Computed values

formula & symmetry & system & experiment & functional & remark & result \\
\hline
monoclinic silicon dioxide (SiO$_2$) & P2$_1$/c & - & - & r²SCAN & doubtful & hole effective mass (harmonic mean over directions) 2.948 m_e \\
tetragonal La$_5$SbBi$_4$ & I4/m & +1% [001] uniaxial strain & - & PBEsol & - & mean atomic volume 35.1 A^3/atom \\
trigonal ThCu$_2$P$_2$ & P-3m1 & - & volume = 18.18 Å³/atom (diffraction) & MACE-MPA-0 (machine-learned potential) & - & mean atomic volume 18.3 A^3/atom \\
rhombohedral La$_2$GeCl$_2$ & R-3m & - & - & vdW-DF-C09 & doubtful: the gap is so narrow that the bands may be inverted & hole effective mass (harmonic mean over directions) 0.761 m_e \\
trigonal Hf$_3$Br$_2$Cl$_4$ & P3m1 & (0001) plane strained biaxially by -1.5% & - & HSE06+D3 & - & unit-cell edge length a 3.305 Å; cell length c 20.82 Å; density 7.059 g/cm3; ⟨d$_{NN}$⟩ 2.599 Å; smallest first-neighbour distance of bromine 2.679 Å; longest Br–neighbour distance in the first coordination sphere 2.680 Å \\
TiFe4Ir & F-43m & spins up-up-down-down & - & PBEsol & - & ⟨d$_{NN}$⟩ 2.458 Å \\
tetragonal Mn$_7$Pd$_9$ & I4/mmm & pressure: 6 GPa & - & PBEsol & not the ground state & magnetization M 1.90 μB per atom \\
tetragonal TiPt$_7$ & I4/mmm & - & - & LAK & - & density of states within about 0.2 eV of the Fermi energy 0.867 states/eV per atom \\
TiSHCl & R3m & - & - & rVV10 & - & m$_e$* 1.70 m_e \\
tetragonal Zr$_4$Hf$_5$Ti$_3$V$_4$ & I4mm & - & - & PET-OMat-S (machine-learned potential) & - & formation energy 0.12 eV atom⁻¹ \\
orthorhombic Ag$_4$Cl$_2$IBr & Aem2 & - & - & HSE06 & - & calculated energy gap 2.38 eV \\
rhombohedral In$_2$PbZnCl$_6$ & R-3 & same cell size and shape as In$_2$PbMnCl$_6$ & - & PBEsol & - & hole effective mass (harmonic mean over directions) 1.615 m_e \\
AlB2-type zirconium diboride & P6/mmm & -2% [1-100] uniaxial strain & - & HSEsol & - & density of states within about 0.2 eV of the Fermi energy 0.078 states/eV per atom; elastic strain energy 7.788 meV/atom; axial stress under uniaxial loading (tensile positive) -12.61 GPa \\
tetragonal strontium stannate & I4/mcm & -1.2% [110] uniaxial strain & unstrained SrSnO3 (orthorhombic, Pnma): density = 6.56 g/cm³ (powder, X-ray density) & HSE06 & - & unit-cell edge length a 5.647 Å; cell length c 8.242 Å; density 6.428 g/cm3; ⟨d$_{NN}$⟩ 2.152 Å; smallest first-neighbour distance of oxygen 2.029 Å; longest O–neighbour distance in the first coordination sphere 2.061 Å \\
GeC & Imm2 & - & - & rev-vdW-DF2 & - & formation energy 1.24 eV atom⁻¹ \\
cubic BaSrAgBi & F-43m & (111)-plane biaxial strain: +2%, cell clamped out of plane & - & HSE06 & - & calculated energy gap 0.25 eV \\
tetragonal Mn$_5$Ga$_2$Sn & I-4m2 & - & - & PBEsol+DMFT & not the ground state & largest long-lived d-shell local moment in the paramagnetic state 2.896 μB; largest instantaneous d-shell magnetic moment 3.215 μB \\
La3Cu3Bi4 & I-43d & - & - & GW (G₀W₀@r2SCAN) & - & calculated lowest direct band-gap energy E$_{dir}$ 0.708 eV \\
K2Li4LuScSb4 & C2/m & - & - & SevenNet-l3i5 (machine-learned potential) & - & mean atomic volume 26.7 A^3/atom \\
trigonal Zr$_3$VC$_2$P$_2$ & P-3m1 & - & - & PET-MAD-S 1.6 (machine-learned potential) & - & lowest q = 0 optical phonon frequency ν$_{opt}$ (minus sign if imaginary) 66.50 1/cm \\
monoclinic Sc$_2$CoGaGe & C2/m & -3% [100] uniaxial strain & - & HSE06 & - & density of states within about 0.2 eV of the Fermi energy 0.389 states/eV per atom \\
orthorhombic Sr$_3$PtAl$_2$InGe$_2$ & Amm2 & same cell size and shape as Sr$_3$PtAl$_2$InSn$_2$ & - & LDA & - & density of states within about 0.2 eV of the Fermi energy 0.449 states/eV per atom \\
tetragonal Li$_2$MgSnS$_4$ & I-4 & - & - & MACE-MPA-0 (machine-learned potential) & - & C44 27.30 GPa; Poisson's ratio (Voigt–Reuss–Hill average) 0.282; longitudinal sound velocity v$_l$ (polycrystalline) 4.687 km/s; transverse wave speed c$_T$ in a polycrystalline solid 2.582 km/s; θ$_D$ from the mean sound velocity 302.5 K \\
cubic Cs$_2$KCoC$_6$N$_6$ & Fm-3m & - & - & HSE06 & - & calculated lowest direct band-gap energy E$_{dir}$ 6.924 eV \\